DFT results

ordered Zr5Al0.5Ga0.5Sn3 (P-31m, No. 162) / GGA-PBEsol / mean atomic volume 20.9 Å³/atom
ordered In0.5Al0.5P (P-4m2, No. 115), +1% (001) biaxial strain, out-of-plane dimension fixed / GGA-PBE / static k value 12.5
hcp Ni (P63/mmc), -0.8% uniaxial strain along [1-100] / GGA-PBEsol / average DOS within approximately ±0.2 eV of the Fermi level 1.981 states/eV per atom / spin polarisation near the Fermi level -83.08 % / maximum local spin moment 0.642 μB / strain energy Es 0.596 meV atom⁻¹ / stress along the uniaxial loading direction (positive for tension) -2.312 GPa [experiment: unstrained Ni (Fm-3m): ordered moment = 0.6 μB (for Ni, reduced to saturation at 0 K)]
MnFeTi2O6 (R3) / r²SCAN / net spin moment 0.10 μ_B/atom
S2Se2SnV (P3m1, No. 156) / PBE+D3(BJ) / mean atomic volume 21.0 Å³/atom
rock-salt BaS (Fm-3m, No. 225) / GW (G₀W₀@LDA) / calculated band gap 3.65 eV [experiment: optical gap = 3.88 eV (at an unstated temperature)]
AlDyO3 (R-3c, No. 167) / GGA-PBEsol / mean atomic volume 10.1 Å³/atom
ordered GeTe0.75S0.25, nanosheet, under an in-plane biaxial strain of +0.8% / GGA-PBE / calculated band gap 0.97 eV
Mg4S2SeTe (P3m1) / GGA-PBEsol / ΔEf -1.18 eV/atom
AlCaCuSb2 (P3m1, No. 156), under biaxial strain of -0.75% in the (0001) plane / AM05 / average DOS within approximately ±0.2 eV of the Fermi level 0.117 states/eV per atom
diamond cubic Si (Fd-3m) / GGA-PBEsol / calculated density 2.317 g/cm3 / average distance from each atom to its closest neighbor 2.356 Å / cell length a 5.440 Å / minimum nearest-neighbour distance for Si 2.356 Å [experiment: density = 2.33 g/cm³ (diamond type), a = 5.431 Å (diamond cubic, 300 K)]
ordered Cd0.5Zn0.5S (P3m1, No. 156) / Stillinger-Weber (force field) / lowest zone-center optical phonon frequency (negative if imaginary) 98.28 cm⁻¹